Calculated properties

rhombohedral Tl2BaMo2O8 (thallium barium molybdenum oxide) in R-3m, #166 (pH: 7) was studied in a Pourbaix diagram (r2SCAN, with tabulated energies of ions and oxides), where its driving force to decompose in water at pH 7 and 0.8 V equals 0.06 eV per atom, its share of its atoms other than O and H that dissolve or leave as gas at pH 7 and 0.8 V equals 100 % and its volume of the solids with oxygen that it turns into at pH 7 and 0.8 V, over its own equals 0.0.